First-principles data

BAl3P3As in P3m1; mBEEF; volume per atom: 19 Å^3/atom
A15 Zr3Au in Pm-3n; r²SCAN; volume per atom: 21 Å^3/atom [measured: volume = 20.64 Å³/atom (diffraction)]
Pb4HgS3Se2 in I4/mmm; rSCAN; volume per atom: 27 Å^3/atom
MgGeO3 in P2_1/m, under 4 GPa pressure; PET-MAD-S 1.6+D3(BJ) (machine-learned potential); volume per atom: 11 Å^3/atom [measured: MgGeO3 (C2/c) at ambient pressure: volume = 10.88 Å³/atom (293 K, diffraction)]
Ba2IrCuIn4 in Amm2; GGA-PBEsol; volume per atom: 26 Å^3/atom
IrCoCu2Al6 in P-3m1, ordered P-3m1 structure with 0% unlike-atom pairs; GGA-PBEsol; volume per atom: 15 Å^3/atom
Ag5SbO4S in P4/nmm; SevenNet-l3i5 (machine-learned potential); volume per atom: 18 Å^3/atom
Ti4Pd3Au in Pm; r²SCAN; volume per atom: 16 Å^3/atom
Tm3PbC in Pm-3m; PET-OMat-S (machine-learned potential); volume per atom: 23 Å^3/atom
Sr2HfTiSe6 in P4mm, under 0.5 GPa pressure; PET-MAD-S 1.6 (machine-learned potential) (remark: doubtful: it relaxed to a cell whose proportions differ from the given one's by over 8%); volume per atom: 28 Å^3/atom
Rh3GaC in Pm-3m; SOGGA; volume per atom: 13 Å^3/atom
HgGa4As4Se in R3m; GGA-PBEsol; volume per atom: 24 Å^3/atom
C2N2O in Cmce; rVV10 (remark: doubtful: two programs disagree under rVV10); volume per atom: 16 Å^3/atom
tetragonal Ni3P, -1.2% [001] uniaxial strain; r²SCAN; volume per atom: 11 Å^3/atom [measured: unstrained Ni3P (I-4): volume = 10.98 Å³/atom (diffraction)]
PtAu in R-3m; DFT-LDA; volume per atom: 16 Å^3/atom
HfZrTiSe6 in Cm; r2SCAN+D3(BJ); volume per atom: 24 Å^3/atom